When YNi3Mn2 (P6/mmm) is calculated with MACE-MPA-0 (machine-learned potential) (remark: without LO-TO splitting), the maximum zone-center phonon frequency (no LO-TO splitting) is 301 1/cm.

We ran DFT (PBEsol) on trigonal ZrGe₂O₆ (P-31m) (+6.75% shear strain between [11-20] and [0001]) (remark: without LO-TO splitting) and found that its maximum zone-center phonon frequency (no LO-TO splitting) is 778 1/cm.

We ran HSE06 hybrid DFT on K2NaInF6 (I4/m) (on the lattice of Rb2NaInF6) (remark: without LO-TO splitting) and found that its maximum zone-center phonon frequency (no LO-TO splitting) is 490 1/cm.

We ran DFT (PBEsol) on monoclinic LiSnBr₃ (lithium tin bromide) (P2₁/m) (+3.38% shear strain between [100] and [010]) (remark: without LO-TO splitting) and found that its maximum zone-center phonon frequency (no LO-TO splitting) is 334 1/cm.

When monoclinic InGaN₂ (indium gallium nitride) (Cm) is calculated with MACE-MPA-0 (machine-learned potential) (remark: without LO-TO splitting), the maximum zone-center phonon frequency (no LO-TO splitting) is 619 1/cm.

When Mg3ZnSe4 (P-43m) is calculated with r2SCAN meta-GGA (remark: without LO-TO splitting), the maximum zone-center phonon frequency (no LO-TO splitting) is 310 1/cm.

We ran PET-MAD-S 1.6 (machine-learned potential) on Ga2Al2AsSb3 (P3m1) (remark: without LO-TO splitting) and found that its maximum zone-center phonon frequency (no LO-TO splitting) is 332 1/cm.

We ran HSE06 hybrid DFT on hexagonal MoNi₃ intermetallic (P6₃/mmc) (remark: without LO-TO splitting) and found that its maximum zone-center phonon frequency (no LO-TO splitting) is 267 1/cm.

We ran HSE06 hybrid DFT on tetragonal Y₂BiO₂ (yttrium bismuth oxide) (I4/mmm) (+2.4% biaxial strain in the (100) plane) (remark: without LO-TO splitting) and found that its maximum zone-center phonon frequency (no LO-TO splitting) is 534 1/cm.

When tetragonal Ag₃RbS₂ (silver rubidium sulfide) (P-4m2) (at 0.5 GPa) is calculated with PET-OMat-S (machine-learned potential) (remark: without LO-TO splitting), the maximum zone-center phonon frequency (no LO-TO splitting) is 218 1/cm.

When orthorhombic Ga₅NAs₄ (Imm2) is calculated with DFT (PBEsol) (remark: without LO-TO splitting), the maximum zone-center phonon frequency (no LO-TO splitting) is 561 1/cm.

We ran r2SCAN meta-GGA on InAl4N5 (R-3m) (+1.6% biaxial strain in the (0001) plane) (remark: without LO-TO splitting) and found that its maximum zone-center phonon frequency (no LO-TO splitting) is 792 1/cm.

We ran HSE06 hybrid DFT on tetragonal CuAlSnTe₄ (copper aluminum tin telluride) (I-4) (remark: without LO-TO splitting) and found that its maximum zone-center phonon frequency (no LO-TO splitting) is 306 1/cm.

When Li2AuCl (Fm-3m) is calculated with DFT (PBEsol) (remark: without LO-TO splitting), the maximum zone-center phonon frequency (no LO-TO splitting) is 240 1/cm.

When Ta2Nb2CN (P3m1) is calculated with HSE06 hybrid DFT (remark: without LO-TO splitting), the maximum zone-center phonon frequency (no LO-TO splitting) is 661 1/cm.

When rhombohedral CsK₂BiF₆ (cesium potassium bismuth fluoride) (R3) (on the lattice of CsRb2BiF6) is calculated with DFT (PBEsol) (remark: without LO-TO splitting), the maximum zone-center phonon frequency (no LO-TO splitting) is 401 1/cm.

When 2H-tungsten diselenide (P6₃/mmc) (-1% uniaxial strain along [0001]) is calculated with r²SCAN+D3(BJ) (remark: without LO-TO splitting), the maximum zone-center phonon frequency (no LO-TO splitting) is 312 1/cm. Measurements on unstrained WSe2 (P63/mmc) find a highest zone-centre phonon of 310 cm⁻¹ (resonant Raman scattering).

We ran DFT (PBEsol) on cubic Ti₂AgGa intermetallic (Fm-3m) (remark: without LO-TO splitting) and found that its maximum zone-center phonon frequency (no LO-TO splitting) is 232 1/cm.

When hexagonal dinickel germanide (P6₃/mmc) (+1% biaxial strain in the (0001) plane) is calculated with DFT-LDA (remark: without LO-TO splitting), the maximum zone-center phonon frequency (no LO-TO splitting) is 290 1/cm.

When cubic CuAl₃ intermetallic (Pm-3n) is calculated with SOGGA11 (remark: without LO-TO splitting), the maximum zone-center phonon frequency (no LO-TO splitting) is 450 1/cm.

When hexagonal MgZnSn intermetallic (P6₃mc) is calculated with DFT (PBEsol) (remark: without LO-TO splitting), the maximum zone-center phonon frequency (no LO-TO splitting) is 193 1/cm.

When Pt4NbV3 (I4/mmm) is calculated with DFT (PBEsol) (remark: without LO-TO splitting), the maximum zone-center phonon frequency (no LO-TO splitting) is 271 1/cm.

We ran r2SCAN meta-GGA on orthorhombic Sr₃PbS₄ (strontium lead sulfide) (Pmmm) (remark: without LO-TO splitting) and found that its maximum zone-center phonon frequency (no LO-TO splitting) is 242 1/cm.

We ran r2SCAN meta-GGA on Sr2ScPO6 (I4/mmm) (on the lattice of Sr2ScSbO6) (remark: without LO-TO splitting) and found that its maximum zone-center phonon frequency (no LO-TO splitting) is 658 1/cm.

We ran WC on tetragonal MgLaPd₂ intermetallic (P4/mmm) (remark: without LO-TO splitting) and found that its maximum zone-center phonon frequency (no LO-TO splitting) is 266 1/cm.

When monoclinic BeIn₂SnAs₂P₂ (C2) (at 1 GPa) is calculated with HSE06 hybrid DFT (remark: without LO-TO splitting), the maximum zone-center phonon frequency (no LO-TO splitting) is 544 1/cm.

We ran HSE06 hybrid DFT on tetragonal Sc₃RuAg₂ intermetallic (P4/mmm) (+2% uniaxial strain along [001]) (remark: without LO-TO splitting) and found that its maximum zone-center phonon frequency (no LO-TO splitting) is 300 1/cm.

We ran r2SCAN meta-GGA on ZnIn2SnO6 (R3) (+2.4% uniaxial strain along [0001], other dimensions held) (remark: without LO-TO splitting) and found that its maximum zone-center phonon frequency (no LO-TO splitting) is 619 1/cm.

When hexagonal CSi₃ (P-6m2) is calculated with HSE06 hybrid DFT (remark: without LO-TO splitting), the maximum zone-center phonon frequency (no LO-TO splitting) is 791 1/cm.

We ran r2SCAN meta-GGA on SrLi2PtPb (I4mm) (remark: without LO-TO splitting) and found that its maximum zone-center phonon frequency (no LO-TO splitting) is 356 1/cm.

When tetragonal LuSb₂O₄Cl (P4/mmm) is calculated with r2SCAN meta-GGA (remark: without LO-TO splitting), the maximum zone-center phonon frequency (no LO-TO splitting) is 577 1/cm.

When monoclinic Mo₃S₂SeTe₃ (Cm) (at 6 GPa) is calculated with rVV10 (remark: without LO-TO splitting), the maximum zone-center phonon frequency (no LO-TO splitting) is 395 1/cm.